Task: estimate the HLE16 result for cubic SrHfO3 (space group Pm-3m) (external pressure of 10 GPa).
Answer: computed lowest direct band-gap energy E_dir 4.517 eV
When SrHfO3 (Pnma) is measured, the band gap is 6.1 eV (film, spectroscopic ellipsometry).

Task: estimate the WC result for CuBiW2O8 (space group P1) (under biaxial strain of -0.5% in the (001) plane).
Answer: computed lowest direct band-gap energy E_dir 1.272 eV
When unstrained CuBiW2O8 (P1) is measured, the smallest direct gap is 1.95 eV (powder, optical absorption).

Task: estimate the HSE06 result for InNbO4 (space group F-43m) (lattice fixed to that of YNbO4).
Answer: computed lowest direct band-gap energy E_dir 5.558 eV

Task: estimate the LC-ωPBE result for MgHg3S4 (space group C2/m).
Answer: computed lowest direct band-gap energy E_dir 6.532 eV

Q: What does revPBE0 give for MgCdSTe (space group Pmm2) (under biaxial strain of -1.5% in the (001) plane)?
A: The computed lowest direct band-gap energy E_dir is 2.635 eV.

Q: What does RS-DDH give for AgBC4N4 (space group P-43m) (+0.75% uniaxial strain along [111])?
A: The computed lowest direct band-gap energy E_dir is 8.210 eV.

Task: estimate the AM05 result for ordered Mg0.75Zn0.25O (space group R-3m).
Answer: computed lowest direct band-gap energy E_dir 3.291 eV

Q: What does DD-r2SCANH give for Cs2AuCuSe2 (space group C2/m)?
A: The computed lowest direct band-gap energy E_dir is 3.247 eV.